{"formula": "YAuCu4", "sg": "F-43m", "xc": "SevenNet-l3i5 (machine-learned potential)", "G_VRH [GPa]": 38.20, "Young's modulus (Voigt–Reuss–Hill average) [GPa]": 103.8, "second-order elastic constant C11 [GPa]": 165.8, "second-order elastic constant C12 [GPa]": 100.8, "second-order elastic constant C44 [GPa]": 42.58}
{"formula": "Si3Ge7", "sg": "R3m", "xc": "GGA-PBEsol", "ρ [g cm⁻³]": 4.507, "mean NN distance [angstrom]": 2.407, "unit-cell parameter a [angstrom]": 3.954, "unit cell dimension c [angstrom]": 48.40, "average distance from the Si site to its 4 nearest neighbors [angstrom]": 2.409}
{"formula": "RbScPBr", "sg": "R3m", "xc": "GGA-PBE", "effective mass of electrons [m_0]": 1.39}
{"formula": "zirconium monosilicide", "sg": "Fm-3m", "xc": "GGA-PBE", "ρ [g cm⁻³]": 5.045, "mean NN distance [angstrom]": 2.698, "unit-cell parameter a [angstrom]": 5.396, "average distance from the Si site to its 6 nearest neighbors [angstrom]": 2.698, "observed": "ZrSi (phase not stated): density 5.56 g/cm³ (X-ray)"}
{"formula": "ordered AlP0.5As0.5", "sg": "R3m", "case": "(11-20) biaxial strain, ε = +0.75%", "xc": "GGA-PBE", "V/N [A^3/atom]": 22.4}
{"formula": "GaAsP2Te6", "sg": "P21", "xc": "rev-vdW-DF2", "E_f [eV/atom]": 0.10}
{"formula": "ordered In0.25Ga0.75N", "sg": "P-4m2", "case": "(001) biaxial strain, ε = +2.4%", "xc": "SevenNet-l3i5 (machine-learned potential)", "E_strained − E_unstrained [meV per atom]": 8.482, "avg. in-plane stress (+ = tension) [GPa]": 4.327}
{"formula": "Er2FeGa8", "sg": "P4/mmm", "xc": "GGA-PBE", "unit-cell parameter a [angstrom]": 4.223, "unit cell dimension c [angstrom]": 11.12, "observed": "a = 4.221, c = 11.05 Å (Ho2CoGa8 type)"}
{"formula": "Ba3Ti2SnO9", "sg": "Cmmm", "case": "-1% biaxial strain in the (001) plane", "xc": "MACE-MPA-0 (machine-learned potential)", "V/N [A^3/atom]": 13.4}
{"formula": "caesium tetrabromozincate", "sg": "Pnma", "case": "+1% uniaxial strain parallel to [010]", "xc": "HSE06@PBE", "calculated lowest direct bandgap [eV]": 5.100}
{"formula": "Ti2Nb3ZrN6", "sg": "P3m1", "xc": "rev-vdW-DF2", "remark": "doubtful: it includes the strain energy of another functional's geometry", "E_f [eV/atom]": -1.56}
{"formula": "PbMg3S4", "sg": "R3m", "case": "pressure: 2 GPa", "xc": "BLYP", "effective mass of electrons [m_0]": 0.83}
{"formula": "ordered ZnGa0.5Al1.5O4", "sg": "Cm", "case": "(100) biaxial strain, ε = +1.6%", "xc": "GGA-PBEsol", "longest Ga bond length in the first coordination shell [angstrom]": 2.011, "(100) out-of-plane strain [%]": -1.090}
{"formula": "CdGeNBi", "sg": "P3m1", "xc": "PET-OMat-S (machine-learned potential)", "second-order elastic constant C44 [GPa]": 4.14, "Poisson's ratio (Voigt–Reuss–Hill average)": 0.384}
{"formula": "P2OSe2", "sg": "P4/nmm", "xc": "LDA", "E_f [eV/atom]": -0.22}
{"formula": "ordered Zr0.25Ti0.75O2", "sg": "P2/m", "case": "(010) biaxial strain, ε = -3%", "xc": "GGA-PBEsol", "remark": "without LO-TO splitting", "highest phonon wavenumber at q = 0 (without LO–TO splitting) [1/cm]": 845}
{"formula": "In2AlP3", "sg": "I-4m2", "xc": "HSE", "calculated E_gap [eV]": 1.97}
{"formula": "NiTaSe2Te2", "sg": "P-6m2", "xc": "GGA-PBEsol", "density of states within about 0.2 eV of the Fermi energy [states/eV per atom]": 0.557}
{"formula": "zinc-blende gallium(III) nitride", "case": "+1.5% uniaxial strain parallel to [111]", "xc": "GGA-PBE", "V/N [A^3/atom]": 11.9, "observed": "unstrained GaN (P63mc): volume 11.52 Å³/atom (diffraction)"}
{"formula": "BiSbSe3", "sg": "Pmc21", "xc": "HSE06@PBE", "calculated lowest direct bandgap [eV]": 1.330}
{"formula": "spinel zinc thiochromite", "case": "-1% uniaxial strain parallel to [001]", "xc": "PET-OMat-S (machine-learned potential)", "V/N [A^3/atom]": 18.0, "observed": "unstrained ZnCr2S4 (Fd-3m): volume 17.78 Å³/atom (diffraction)"}
{"formula": "PtV2P2Br2", "sg": "C2/m", "case": "+2% uniaxial strain parallel to [100]", "xc": "GGA-PBE", "unit-cell parameter a [angstrom]": 12.95, "b lattice parameter [angstrom]": 3.444, "unit cell dimension c [angstrom]": 6.220, "ρ [g cm⁻³]": 6.429, "mean NN distance [angstrom]": 2.419, "shortest V–X distance (X in the first shell) [angstrom]": 2.314}
{"formula": "InScN2", "sg": "P-4m2", "case": "-0.5% biaxial strain in the (001) plane", "xc": "GGA-PBEsol", "static k value": 12.2}
{"formula": "AgF", "sg": "Pm-3m", "case": "-1% biaxial strain in the (001) plane", "xc": "LDA", "remark": "without LO-TO splitting", "highest phonon wavenumber at q = 0 (without LO–TO splitting) [1/cm]": 198, "observed": "unstrained AgF (NaCl structure, Fm-3m): zone-centre TO phonon 5.1 THz"}
{"formula": "Sc3Fe2Ge3", "sg": "Cmcm", "xc": "GGA-PBE", "total magnetic moment per atom [μB per atom]": 0.00}
{"formula": "ordered Ge0.5Si0.5O2", "sg": "Cmmm", "case": "in the HfSiO4 lattice", "xc": "GGA-PBE", "remark": "doubtful", "one-third of the trace of the high-frequency dielectric tensor": 4.955}
{"formula": "1T-hafnium disulphide", "sg": "P-3m1", "xc": "HSE", "calculated E_gap [eV]": 1.74, "observed": "band gap 2.0 eV (indirect)"}
{"formula": "GaBP2", "sg": "R3m", "xc": "MACE-MPA-0 (machine-learned potential)", "remark": "without LO-TO splitting", "highest phonon wavenumber at q = 0 (without LO–TO splitting) [1/cm]": 550}
{"formula": "Pb3ZrTi2O9", "sg": "Cmm2", "case": "shear strain of +6.75% between the [010] and [100] directions", "xc": "GGA-PBE", "remark": "doubtful", "effective mass of electrons [m_0]": 1.20}
{"formula": "ZnFeGaO4", "sg": "Imma", "xc": "PBE+U", "largest local magnetic moment (spin contribution) [μ_B]": 4.300}
{"formula": "lanthanum tristannide", "sg": "Pm-3m", "case": "in the LaPb3 lattice", "xc": "PBE+D3", "density of states within about 0.2 eV of the Fermi energy [states/eV per atom]": 0.609, "G_VRH [GPa]": 19.64, "Young's modulus (Voigt–Reuss–Hill average) [GPa]": 50.63, "second-order elastic constant C11 [GPa]": 58.84, "second-order elastic constant C12 [GPa]": 30.54, "second-order elastic constant C44 [GPa]": 24.47, "observed": "unstrained LaSn3 (Pm-3m): Young's modulus 64 GPa (nanoindentation), C11 70.5 GPa (295 K, inelastic neutron scattering), C12 42 GPa (295 K, inelastic neutron scattering), C44 33.5 GPa (295 K, inelastic neutron scattering)"}
{"formula": "Bi8Te9", "sg": "R-3m", "case": "+2.25% uniaxial strain parallel to [11-20]", "xc": "PBE+D3(BJ)", "calculated E_gap [eV]": 0.00}